{"formula": "Al₂InN₃", "sg": "#164", "xc": "HSE06+BSE", "refractive index at 589 nm with excitons": 2.502}
{"formula": "Be₂Li₃NaTe₂S₂", "sg": "#8", "xc": "HSE06+BSE", "refractive index at 589 nm with excitons": 2.614}
{"formula": "ordered Sr₀.₅Ca₀.₅Cl₂", "sg": "#129", "case": "(2,2) superlattice", "xc": "HSE06+BSE", "refractive index at 589 nm with excitons": 1.885}
{"formula": "ordered Mg₀.₇₅Zn₀.₂₅O", "sg": "#44", "case": "P = 8 GPa", "xc": "HSE06+BSE", "refractive index at 589 nm with excitons": 1.810}
{"formula": "ilmenite-type zinc metasilicate", "xc": "HSE06+BSE", "refractive index at 589 nm with excitons": 1.927, "lab value": "ZnSiO3 (amorphous): refractive index 1.65 (at 589 nm)"}
{"formula": "HfSnSi₂O₇", "sg": "#5", "xc": "HSE06+BSE", "refractive index at 589 nm with excitons": 2.151}
{"formula": "SrAlInSnO6", "sg": "R3", "case": "+1% biaxial strain in the (11-20) plane", "xc": "HSE06+BSE", "refractive index at 589 nm with excitons": 1.951}
{"formula": "zincblende gallium mononitride", "sg": "#216", "xc": "HSE06+BSE", "refractive index at 589 nm with excitons": 2.534, "lab value": "refractive index 2.3 (zinc blende, infrared)"}
{"formula": "PbZrBa₂O₆", "sg": "#225", "case": "-1% axial strain in the [111] direction", "xc": "HSE06+BSE", "refractive index at 589 nm with excitons": 2.221}
{"formula": "magnesium orthogermanate (Mg₂GeO₄)", "sg": "#227", "xc": "HSE06+BSE", "refractive index at 589 nm with excitons": 1.844, "lab value": "refractive index 1.768 (spinel, at 589 nm)"}
{"formula": "ordered Hf₀.₅Zr₀.₅O₂", "sg": "#59", "case": "[010]–[100] shear strain: +2.25%", "xc": "HSE06+BSE", "refractive index at 589 nm with excitons": 2.306}
{"formula": "ordered Ge₀.₂₅Si₀.₇₅O₂", "sg": "#47", "xc": "HSE06+BSE", "refractive index at 589 nm with excitons": 1.856}
{"formula": "corundum-type gallium sesquioxide", "case": "-3.6% (101̄0) biaxial strain, out-of-plane dimension fixed", "xc": "HSE06+BSE", "refractive index at 589 nm with excitons": 2.024, "lab value": "Ga2O3 (R-3c): refractive index 2.01 (film, 269 nm, at 633 nm, spectroscopic ellipsometry)"}
{"formula": "Ga2Si2O7", "sg": "C2/m", "case": "on the lattice of In2Si2O7", "xc": "HSE06+BSE", "refractive index at 589 nm with excitons": 1.928}
{"formula": "Ga₄CdZnO₈", "sg": "#216", "xc": "HSE06+BSE", "refractive index at 589 nm with excitons": 2.026}
{"formula": "ScSbO₄", "sg": "#65", "case": "+0.8% axial strain in the [010] direction", "xc": "HSE06+BSE", "refractive index at 589 nm with excitons": 2.057}
{"formula": "h-magnesium monoxide", "sg": "#194", "xc": "HSE06+BSE", "refractive index at 589 nm with excitons": 1.795, "lab value": "MgO (Fm-3m): refractive index 1.732 (powder, at 589 nm, grain immersion)"}
{"formula": "AlSiCN", "sg": "P3m1", "case": "-1.5% biaxial strain in the (11-20) plane", "xc": "HSE06+BSE", "refractive index at 589 nm with excitons": 2.515}
{"formula": "strontium monoaluminate (SrAl₂O₄)", "sg": "#5", "case": "+1.5% (010) biaxial strain, out-of-plane dimension fixed", "xc": "HSE06+BSE", "refractive index at 589 nm with excitons": 1.755, "lab value": "unstrained SrAl2O4 (P21): refractive index 1.663 (at 589 nm, greatest principal value)"}
{"formula": "LuRbTe₂", "sg": "#194", "xc": "HSE06+BSE", "refractive index at 589 nm with excitons": 3.085}
{"formula": "CsCl-type burnt lime", "xc": "HSE06+BSE", "refractive index at 589 nm with excitons": 2.208, "lab value": "CaO (lime, Fm-3m): refractive index 1.838 (at 589 nm)"}
{"formula": "SrBrCl", "sg": "F-43m", "xc": "HSE06+BSE", "refractive index at 589 nm with excitons": 1.927}
{"formula": "MgZnO2", "sg": "I41/amd", "xc": "HSE06+BSE", "refractive index at 589 nm with excitons": 1.977}
{"formula": "CaMg₃O₄", "sg": "#65", "xc": "HSE06+BSE", "refractive index at 589 nm with excitons": 1.889}
{"formula": "ZrLiNO", "sg": "#59", "xc": "HSE06+BSE", "refractive index at 589 nm with excitons": 2.637}
{"formula": "TlYSSe", "sg": "#187", "xc": "HSE06+BSE", "refractive index at 589 nm with excitons": 3.149}
{"formula": "ordered Mg₀.₅Zn₀.₅Se", "sg": "#122", "xc": "HSE06+BSE", "refractive index at 589 nm with excitons": 2.644}
{"formula": "baddeleyite-type hafnium(IV) oxide", "case": "+2% (010) biaxial strain, out-of-plane dimension fixed", "xc": "HSE06+BSE", "refractive index at 589 nm with excitons": 2.220, "lab value": "HfO2 (monoclinic, P21/c): refractive index 1.89 (film, at 630 nm, sputtered 180 min, 780 nm thick, spectrophotometry)"}
{"formula": "ZrO2", "sg": "P42/nmc", "case": "+1% uniaxial strain along [100]", "xc": "HSE06+BSE", "refractive index at 589 nm with excitons": 2.339, "lab value": "ZrO2 (tetragonal, P42/nmc): refractive index 2.05 (film, visible region, approximate)"}
{"formula": "ZnAl2O4 spinel", "sg": "Fd-3m", "case": "-2% biaxial strain in the (110) plane", "xc": "HSE06+BSE", "refractive index at 589 nm with excitons": 1.824, "lab value": "unstrained ZnAl2O4 (spinel, Fd-3m): refractive index 1.805 (at 589 nm)"}
{"formula": "monocalcium gallate (CaGa₂O₄)", "sg": "#11", "case": "lattice fixed to that of CaAl₂O₄", "xc": "HSE06+BSE", "refractive index at 589 nm with excitons": 1.927, "lab value": "unstrained CaGa2O4 (phase not stated): refractive index 1.778 (at 589 nm, greatest principal value)"}
{"formula": "Mg2PH", "sg": "R-3m", "xc": "HSE06+BSE", "refractive index at 589 nm with excitons": 2.665}